DFT results

Q: What does hybrid DFT (HSE06) give for CuHgInTe3 (space group Cm)?
A: The calculated bandgap is 0.55 eV.

Task: estimate the hybrid DFT (HSE06) result for AgZn3GaS5 (space group C2221, #20).
Answer: calculated bandgap 2.52 eV

Q: What does hybrid DFT (HSE06) give for cubic N2O4?
A: The calculated bandgap is 4.41 eV.

Task: estimate the hybrid DFT (HSE06) result for Bi3ZrGe6O18 (space group P3, #143).
Answer: calculated bandgap 1.07 eV

Task: estimate the hybrid DFT (HSE06) result for CaFeSi2O6 (space group C2/c, #15).
Answer: calculated bandgap 3.62 eV

Task: estimate the HSEsol result for Ge3TeSe2 (space group P3m1, #156).
Answer: calculated bandgap 0.61 eV

Q: What does DD-RSH-CAM with spin-orbit coupling give for In2Ga4O9 (space group P-3c1, #165)?
A: The calculated bandgap is 4.93 eV.

Q: What does hybrid DFT (HSE06) give for PbBiVO5 (space group P-1, #2)?
A: The calculated bandgap is 4.00 eV.

Task: estimate the hybrid DFT (HSE06) result for MgGeTeO6 (space group P312, #149).
Answer: calculated bandgap 4.70 eV

Task: estimate the hybrid DFT (HSE06) result for RbY(SeO4)2 (space group I-4, #82).
Answer: calculated bandgap 5.50 eV

Task: estimate the DD-r²SCANH with spin-orbit coupling result for Ca2HgZn2Se5 (space group I-4m2, #119).
Answer: calculated bandgap 2.20 eV

Task: estimate the r²SCANh result for Ag16InAl15Se8S24 (space group P1).
Answer: calculated bandgap 2.83 eV

Q: What does hybrid DFT (HSE06) give for K2SnSe3 (space group P21/c, #14)?
A: The calculated bandgap is 2.58 eV.

Task: estimate the DFT (r2SCAN) result for double perovskite Sr2GdRuO6.
Answer: calculated bandgap 1.08 eV

Q: What does hybrid DFT (HSE06) give for Ca3Ti2O7 (space group I4/mmm)?
A: The calculated bandgap is 3.43 eV.
Experimentally, Ca3Ti2O7 (Cmc21) has a band gap of 3.94 eV (single crystal, 300 K, optical absorption).

Q: What does DD-RSH-CAM with spin-orbit coupling give for Cu3TaSe3S (space group R3m)?
A: The calculated bandgap is 2.93 eV.

Q: What does DFT (PBEsol) give for Sc5In6 (space group P4/mmm, #123)?
A: The calculated bandgap is 0.00 eV.

Task: estimate the hybrid DFT (HSE06) result for Ca4HfN4 (space group P-1).
Answer: calculated bandgap 2.15 eV

Q: What does evGW0 give for Ca2Ge7O16 (space group P-4b2)?
A: The calculated bandgap is 6.33 eV.
When it is measured, the optical gap is 5.5 eV (powder, diffuse reflectance).

Q: What does GW (G0W0@r²SCAN) give for Ruddlesden-Popper Ba2ZrO4 (space group I4/mmm) (start: r²SCAN)?
A: The calculated bandgap is 5.20 eV.

Task: estimate the DFT (r2SCAN) result for hcp Co (no spin).
Answer: calculated bandgap 0.00 eV
As measured, Co (P63/mmc) has a band gap of 0 eV (a metal, no gap).

Q: What does hybrid DFT (HSE06) give for FeIn12V3O28 (space group Imm2)?
A: The calculated bandgap is 2.47 eV.

Task: estimate the hybrid DFT (HSE06) result for Cd5OS4 (space group I-4).
Answer: calculated bandgap 1.74 eV

Q: What does hybrid DFT (HSE06) give for Cu2CdGeTe2Se2 (space group C2, #5)?
A: The calculated bandgap is 0.74 eV.

Q: What does HSEsol give for double perovskite LiLa2TaO6?
A: The calculated bandgap is 5.61 eV.

Q: What does HSE06 with spin-orbit coupling give for GaGe2Sb (space group I-42d, #122)?
A: The calculated bandgap is 0.27 eV.

Q: What does HSE06 with spin-orbit coupling give for Zr3Pt3Sb4 (space group I-43d, #220)?
A: The calculated bandgap is 1.03 eV.

Q: What does hybrid DFT (HSE06) give for Cd8Te7Se (space group F-43m, #216)?
A: The calculated bandgap is 1.39 eV.

Task: estimate the DFT (r2SCAN) result for HfTa2B2 (space group Immm, #71).
Answer: calculated bandgap 0.00 eV

Task: estimate the DFT (r2SCAN) result for NiOs2Al3 (space group Cmmm, #65).
Answer: calculated bandgap 0.00 eV

Task: estimate the hybrid DFT (HSE06) result for KYMnWO6 (space group P21, #4).
Answer: calculated bandgap 3.36 eV

Task: estimate the hybrid DFT (HSE06) result for Mg2Nb2O7 (space group C2/m, #12).
Answer: calculated bandgap 4.98 eV